DFT results

We ran PBEsol on the (010) face of AlGaN2 (space group Pmc2_1, #26) (10.9 Å film) and found that its calculated smallest direct gap is 2.367 eV. We ran PET-OMAD-S+D3(BJ) (machine-learned potential) on a two-dimensional crystal of In2SeS (space group P3m1, #156) (1 layer) and found that its formation energy from the elements is -0.40 eV per atom. We ran PBE on the (11-20) face of Zn4MgS4Se (space group R3m, #160) (5.9 Å film) and found that its calculated band gap is 2.61 eV. We ran r2SCAN on the (100) surface of ZrTiO4 (space group Pmn21) (3.9 Å film) and found that its CBM depth below vacuum is 3.19 eV. We ran PBE on a V_Al^× center in AlFe2B2 (space group Cmmm, #65) (25-atom cell) and found that its maximum displacement of a host atom from its unrelaxed position is 0.071 Å. We ran r2SCAN on Ti4ZrN5 (space group R-3m, #166) and found that its N(E) within ~0.4 eV of E_F is 0.379 states/eV per atom. We ran LDA on MoTi3Se4Te3S (space group Pm, #6) and found that its N(E) within ~0.4 eV of E_F is 0.649 states/eV per atom. When bulk PbF2 (Fm-3m) is measured, the band gap is 5.84 eV (298 K, reflectance). When the (111) face of lead fluoride (PbF2) (space group Fm-3m, #225) (13.8 Å film) is calculated with TPSS, the calculated band gap is 4.44 eV.